DFT results

At the r2SCAN level, Cs2AgGeBr5Cl (space group I4mm) shows a bulk modulus B_0 of 29 GPa. At the PBEsol level, ScYAl2O6 (space group P-3m1) shows a bulk modulus B_0 of 195 GPa. At the HSE06 level, HfTaAl (space group P63/mmc) (fixed HfZrAl cell) shows a bulk modulus B_0 of 101 GPa. In the lab, FeN (P63/mmc) shows a bulk modulus of 185 GPa (single crystal, single-crystal synchrotron XRD in a diamond anvil cell). At the BEEF-vdW level, FeN (iron mononitride) (space group I4/mmm) shows a bulk modulus B_0 of 185 GPa. At the r2SCAN level, Ni2CuAl4 (space group C2/m) shows a bulk modulus B_0 of 115 GPa. At the rVV10 level, C7H6As2 (space group P21) shows a bulk modulus B_0 of 12 GPa. At the LDA level, KB6 (potassium hexaboride) (space group Pm-3m) shows a bulk modulus B_0 of 141 GPa. According to PBEsol, Al4N3P (space group Amm2) has a bulk modulus B_0 of 149 GPa.